Computed values

KScTi2O6 (space group P4/mmm, No. 123) / PBE (remark: doubtful) / mean electron effective mass 0.60 electron masses
YSc2InN4 (space group R3m, No. 160) / PBEsol / volume 12.3 Å³ per atom
Al2GaP3 (space group P3m1, No. 156) / SCAN (remark: doubtful: it includes the strain energy of another functional's geometry) / formation energy -0.66 eV per atom
Sr2HfPbO6 (space group P4/m, No. 83) / MACE-MPA-0 (machine-learned potential) / formation energy -2.68 eV per atom
GaAlP2 (space group P-4m2, No. 115), +1.5% (001) biaxial strain / PBE+D4 / energy relative to the unstrained cell 4.095 meV/atom / mean in-plane stress, positive in tension 1.895 GPa
W2MoCrN4 (space group P-3m1, No. 164) / r²SCAN (remark: doubtful) / lattice constant a 2.834 Å / lattice constant c 11.09 Å / density 12.31 g/cm³ / mean distance to the nearest neighbour 2.128 Å / shortest distance from N to its first shell of neighbours 2.094 Å / longest distance from N to its first shell of neighbours 2.233 Å
alpha-Si3N4 (space group P31c) / r²SCAN0 / calculated smallest direct gap 7.325 eV [experiment: optical gap = 5.6 eV (powder, diffuse reflectance edge)]
NiAs-type barium monoxide, +1% biaxial strain parallel to (0001), zero out-of-plane strain / r²SCAN / energy relative to the unstrained cell 2.264 meV/atom / mean in-plane stress, positive in tension 1.728 GPa
chromium orthovanadate-III, +2.4% (010) biaxial strain / r²SCAN+rVV10 (remark: not the ground state) / net magnetic moment 0.50 μB per atom
GaAl2PAs2 (space group P3m1, No. 156), +0.5% uniaxial strain parallel to [0001] / GW (G0W0@LDA) / calculated band gap 1.52 eV
Pt3SSe3Te2 (space group P3m1, No. 156), +1.5% (0001) biaxial strain / optB88-vdW / calculated band gap 0.00 eV
Al3In (space group I4/mmm, No. 139), -2% (001) biaxial strain / LDA (remark: doubtful) / mean Fermi velocity 15.06 10⁵ m/s
AuCuAl4 (space group Cccm, No. 66), +1.2% uniaxial strain parallel to [100] / PBEsol / longest distance from Cu to its first shell of neighbours 2.648 Å / mean transverse strain -0.429 %
W2S3Se, sheet / PBE / mean electron effective mass 0.34 electron masses
AlCu (space group P-6m2, No. 187), +2.4% (0001) biaxial strain / vdW-DF2 (remark: without LO-TO splitting) / highest zone-center phonon frequency 275 cm⁻¹
IrPdSi2 (space group Pmn21), +3% biaxial strain in the (001) plane, other dimensions held / PBEsol / density of states within about 0.2 eV of the Fermi level 0.190 states/eV per atom / energy relative to the unstrained cell 34.42 meV/atom / mean in-plane stress, positive in tension 12.17 GPa
Al5InN6 (space group C2/m, No. 12) / PET-MAD-S 1.6 (machine-learned potential) / volume 9.0 Å³ per atom
SrZrNi4Si4 (space group P4mm, No. 99) / r²SCAN / density of states within about 0.2 eV of the Fermi level 0.583 states/eV per atom
TiNbCN (space group P4/mmm) / PBEsol / bulk modulus 307 GPa
SnGeO4 (space group Pmn21, No. 31), -2% uniaxial strain parallel to [100] / PET-OMAD-S (machine-learned potential) / volume 10.7 Å³ per atom
Ni3Pd3In2 (space group R3m), at 3 GPa / PBEsol / volume 14.0 Å³ per atom
Sr2ZrRuO6 (space group I4/m), at 1.5 GPa / PBEsol / lattice constant a 5.618 Å / lattice constant c 8.058 Å / density 6.053 g/cm³ / mean distance to the nearest neighbour 2.105 Å / shortest distance from Zr to its first shell of neighbours 2.060 Å / longest distance from Zr to its first shell of neighbours 2.061 Å
InGa2AlO6 (space group R3, No. 146), -0.5% (0001) biaxial strain / MACE-MPA-0 (machine-learned potential) / energy relative to the unstrained cell 0.640 meV/atom / mean in-plane stress, positive in tension -2.037 GPa
Sr3O2S (space group P-3m1, No. 164) / GW (G0W0@LDA) / calculated band gap 4.11 eV